Computed values

- orthorhombic As3 Ga5 In3 N5 (space group Pmm2, #25): LAK electronic density of states near the Fermi level (within about 0.4 eV) 0.059 states/eV per atom
- trigonal Pt4 S7 Se3 Ta1 (space group P3m1, #156): TM electronic density of states near the Fermi level (within about 0.4 eV) 0.202 states/eV per atom
- cubic Mo1 P2 (space group Pa3̄, #205): HSE06 electronic density of states near the Fermi level (within about 0.4 eV) 0.513 states/eV per atom, DOS spin polarization near E_F 39.33 %, maximum local spin moment 2.095 Bohr magnetons
- Ni7Pd9 (space group I4/mmm): r2SCAN (remark: doubtful: the run may have ended in a false, metastable or unconverged electronic or spin state) electronic density of states near the Fermi level (within about 0.4 eV) 1.256 states/eV per atom, DOS spin polarization near E_F -16.05 %, maximum local spin moment 1.018 Bohr magnetons
- Ti10ON (space group P-1), +2% uniaxial strain along [001]: TASK electronic density of states near the Fermi level (within about 0.4 eV) 0.687 states/eV per atom
- tetragonal Ga1 In1 N1 Ni6 (space group I4̄m2, #119): PBEsol electronic density of states near the Fermi level (within about 0.4 eV) 0.635 states/eV per atom
- trigonal Se3 Sn1 Te5 Ti3 (space group P3m1, #156): HSE06 electronic density of states near the Fermi level (within about 0.4 eV) 0.233 states/eV per atom
- Nb3NiO8 (space group Cm): r2SCAN+rVV10 electronic density of states near the Fermi level (within about 0.4 eV) 0.192 states/eV per atom, DOS spin polarization near E_F -5.65 %, maximum local spin moment 1.664 Bohr magnetons
- orthorhombic Ba1 Fe1 P2 Pt1 (space group F222, #22), uniaxial strain ∥ [110]: -3%: HSE06 (remark: doubtful: it relaxed to a cell whose proportions differ from the given one's by over 8%) electronic density of states near the Fermi level (within about 0.4 eV) 0.362 states/eV per atom, maximum local spin moment 3.199 Bohr magnetons, energy relative to the unstrained structure 4.146 meV/atom, stress along the uniaxial loading direction (positive for tension) -2.127 GPa
- hexagonal Bi2 Hf6 Sn1 (space group P6̄, #174): r2SCAN electronic density of states near the Fermi level (within about 0.4 eV) 0.584 states/eV per atom, energy relative to the P6̄2m ordering with 50% unlike pairs 33.20 meV/atom
- rhombohedral O1 Pu1 (space group R3̄m, #166): TM (remark: doubtful) electronic density of states near the Fermi level (within about 0.4 eV) 1.096 states/eV per atom
- orthorhombic S8 Ta1 V2 W1 (space group Pmm2, #25), treated as non-magnetic: BEEF-vdW electronic density of states near the Fermi level (within about 0.4 eV) 0.588 states/eV per atom
- Co2N (space group Pbcn): r2SCAN+rVV10 electronic density of states near the Fermi level (within about 0.4 eV) 0.925 states/eV per atom
- trigonal F9 Mn1 Ti2 (space group P3̄m1, #164): PBEsol+SOC electronic density of states near the Fermi level (within about 0.4 eV) 0.431 states/eV per atom, maximum local spin moment 4.514 Bohr magnetons, max. abs. orbital moment on a single atom 0.024 Bohr magnetons
- tetragonal O4 V2 Zn1 (space group I4₁/amd, #141), ε_biax = +3% in the (001) plane, all other strains zero: SOGGA electronic density of states near the Fermi level (within about 0.4 eV) 0.703 states/eV per atom, maximum local spin moment 1.587 Bohr magnetons; vs lab value: unstrained O4 V2 Zn1 (I41/amd): ordered moment 0.65 μB (for V, 1.8 K, neutron powder diffraction)
- Hf3NbC2Si2 (space group P-6m2): WC electronic density of states near the Fermi level (within about 0.4 eV) 0.391 states/eV per atom
- triclinic Pt2 Se8 Ta1 V1 (space group P1̄, #2): r2SCAN electronic density of states near the Fermi level (within about 0.4 eV) 0.348 states/eV per atom, DOS spin polarization near E_F 53.99 %, maximum local spin moment 1.790 Bohr magnetons
- L12 FePd3 (space group Pm-3m), spins alternating (110) planes: r2SCAN electronic density of states near the Fermi level (within about 0.4 eV) 0.876 states/eV per atom, maximum local spin moment 3.564 Bohr magnetons, relative energy vs. the run started from ferromagnetic order 101.5 meV per Fe atom; vs lab value: FePd3 (ordered AuCu3 type, Pm-3m): ordered moment 2.73 μB (for Fe)
- triclinic Cl1 I1 Sc1 (space group P1, #1), ε_biax = +1.5% in the (001) plane, all other strains zero: r2SCAN+D3(BJ) (remark: doubtful: the average over energy may be far from the value at the Fermi level itself, and can even change the other way) electronic density of states near the Fermi level (within about 0.4 eV) 0.580 states/eV per atom
- orthorhombic Au1 Co1 In1 Sb1 (space group Pmn2₁, #31): r2SCAN electronic density of states near the Fermi level (within about 0.4 eV) 0.548 states/eV per atom
- MnFe8Pd2Ni (space group Pmm2): HISS electronic density of states near the Fermi level (within about 0.4 eV) 0.270 states/eV per atom, DOS spin polarization near E_F -38.98 %, maximum local spin moment 3.803 Bohr magnetons
- orthorhombic Au3 Ba8 Cu3 Zn2 (space group Fmm2, #42), Fmm2 ordering, 100% unlike pairs: PBEsol electronic density of states near the Fermi level (within about 0.4 eV) 0.760 states/eV per atom
- Ba2SrCu3As3 (space group R32), R32 order with 42% unlike pairs: r2SCAN electronic density of states near the Fermi level (within about 0.4 eV) 0.221 states/eV per atom, energy relative to the R32 ordering with 67% unlike pairs -4.556 meV/atom
- tetragonal Fe2 Pt5 Zn1 (space group I4/mmm, #139), FM: HSE12 electronic density of states near the Fermi level (within about 0.4 eV) 0.285 states/eV per atom, DOS spin polarization near E_F -15.02 %, maximum local spin moment 3.756 Bohr magnetons
- tetragonal Cu1 Ga2 Rh4 Zn1 (space group P4/mmm, #123), P4/mmm ordering, 33% unlike pairs: vdW-DF-C09 electronic density of states near the Fermi level (within about 0.4 eV) 0.661 states/eV per atom
- orthorhombic Fe1 O1 Pd1 Te1 (space group Pmmn, #59), 90° spin spiral: optB86b-vdW electronic density of states near the Fermi level (within about 0.4 eV) 0.890 states/eV per atom, maximum local spin moment 2.913 Bohr magnetons, energy difference E − E(ferromagnetic start) 130.5 meV per Fe atom
- orthorhombic Hf1 Ir3 Ta2 Zn6 (space group Cmm2, #35): PBEsol electronic density of states near the Fermi level (within about 0.4 eV) 0.503 states/eV per atom, Voigt–Reuss–Hill shear modulus 57.31 GPa, E_Hill 153.2 GPa, Hill-averaged Poisson ratio 0.337, polycrystalline longitudinal elastic wave velocity v_l 4.087 km/s, aggregate shear-wave velocity V_S 2.027 km/s
- trigonal C6 Ti2 V3 W1 (space group P3̄m1, #164), using the Ta₃WTi₂C₆ cell parameters: PBEsol electronic density of states near the Fermi level (within about 0.4 eV) 0.511 states/eV per atom
- Rh6CuNiAl4 (space group I4/mmm), +2.4% biaxial strain in the (001) plane: PBEsol electronic density of states near the Fermi level (within about 0.4 eV) 0.721 states/eV per atom, DOS spin polarization near E_F -22.18 %, maximum local spin moment 0.769 Bohr magnetons, average in-plane stress (σ_xx + σ_yy)/2 (tensile > 0) 7.032 GPa
- trigonal C2 Ge1 Si1 (space group P3m1, #156): optB88-vdW electronic density of states near the Fermi level (within about 0.4 eV) 0.161 states/eV per atom
- orthorhombic B3 In3 P1 Sb5 (space group Pmm2, #25): HSE06 electronic density of states near the Fermi level (within about 0.4 eV) 0.244 states/eV per atom
- orthorhombic Co5 Cu1 Ti6 (space group Cmmm, #65), (100) biaxial strain, ε = +2%: PBEsol electronic density of states near the Fermi level (within about 0.4 eV) 1.141 states/eV per atom, DOS spin polarization near E_F 9.26 %, maximum local spin moment 0.736 Bohr magnetons, energy relative to the unstrained structure 7.496 meV/atom, average in-plane stress (σ_xx + σ_yy)/2 (tensile > 0) 4.631 GPa